DFT-PBEsol run on LiBiCl6 in P312 finished: theoretical minimum vertical band gap = 0.393 eV
SG4 run on AlHf2Si2 in Immm, +1.6% biaxial strain in the (010) plane, other dimensions held finished: theoretical bandgap = 0.00 eV
HSE06+D3 run on Bi2STeI2 in P3m1 finished: atomic volume = 36.1 Å³/atom
r²SCAN+rVV10 run on Ba4Zr3PbO12 in Im-3m, -1.6% uniaxial strain along [111] finished: strain energy = 2.650 meV/atom, tension-positive uniaxial stress = -3.566 GPa
DFT-r2SCAN run on Ac2Lu2Te5S in Cm finished: hole effective mass (harmonic mean over directions) = 0.417 m_e, AcLuS3–AcLuTe3 mixing energy (Cmcm endmembers as reference) = 52.38 meV/atom
DFT-PBEsol run on CsRbTl2Hg2S4 in P2, -0.5% biaxial strain in the (001) plane finished: strain energy = 0.089 meV/atom, mean biaxial stress (tension positive) = -0.084 GPa
optB88-vdW run on PdK2Se2 in Immm finished: atomic volume = 27.1 Å³/atom
vdW-DF-cx run on B3 magnesium telluride, -0.8% biaxial strain in the (001) plane finished: theoretical bandgap = 2.46 eV; vs expt.: unstrained MgTe (F-43m): band gap 3.6 eV
DFT-HSE06 run on Ga4In2NP4As in P1 finished: maximum distance from As to its first-shell neighbors = 2.638 Å
DFT-HSE06 run on InHf2B2 in Cmmm finished: θD from elastic constants = 392.0 K
DFT-PBEsol run on Al2HgSe2 in R-3m (remark: doubtful: it relaxed to a cell whose proportions differ from the given one's by over 8%; without LO-TO splitting) finished: highest-frequency Γ mode without LO–TO splitting = 455 1/cm
vdW-DF3-opt1 run on ZrGe2S5Te in Cm finished: Ge3S5Te–Zr3S5Te mixing energy (P31m endmembers as reference) = 53.22 meV/atom